First-principles data

With PET-MAD-S 1.6 (machine-learned potential), we obtain for Ti (P6/mmm) (-2.4% uniaxial strain along [1-100]) a lowest q = 0 optical phonon frequency ν_opt (minus sign if imaginary) of 138.0 cm^-1.
Calculations on GePb2S2Se (I4/mmm, No. 139) with PBEsol (remark: doubtful: the gap is so narrow that the bands may be inverted) yield a harmonic average of the effective mass of holes over crystal directions of 0.123 m_e.
Calculations on AgF2K (P6_3/mmc, No. 194) with r2SCAN+D4 (remark: without LO-TO splitting) yield a highest optical phonon frequency at Γ of 355 cm^-1.
Calculations on Al7As2Sb5 (R3m, No. 160) with PBEsol yield an average electron effective mass of 0.10 m_e.
Calculations on Nb2Ta3Zn (P4/mmm, No. 123) with AM05 yield a volume per atom of 16.9 Å³ per atom.
With HSE06+D3(BJ), we obtain for SiGe3S4Se4 (P1) an average electron effective mass of 0.80 m_e.
Calculations on CoIn (Pm-3m, No. 221) with LDA yield a volume per atom of 14.0 Å³ per atom.
Calculations on chalcopyrite CuGaSe2 (under biaxial strain of +2.25% in the (110) plane) with optB88-vdW yield a calculated band gap Eg of 0.00 eV. Experimentally, unstrained CuGaSe2 (chalcopyrite, I-42d) has a band gap of 1.7 eV (direct).
Calculations on ZnHgTi2O6 (R3) with AM05 yield an average electronic part of the relative permittivity of 6.528, a direction-averaged n(0) of 2.555 and a birefringence Δn (ne − no) of -0.200.
Calculations on F6TiZn (C2/m, No. 12) with HSE06 (remark: doubtful) yield a harmonic average of the effective mass of holes over crystal directions of 1.170 m_e.
With evGW0@r2SCAN, we obtain for InO6Sr2Ta (Fm-3m, No. 225) (lattice parameters set to Sr2FeTaO6 values) a calculated band gap Eg of 6.92 eV. As measured, unstrained InO6Sr2Ta (P21/c) has a band gap of 3.84 eV (powder, diffuse reflectance).
With r2SCAN, we obtain for Sr4BiTeSBr (I-4m2) an enthalpy of formation of -1.92 eV atom⁻¹.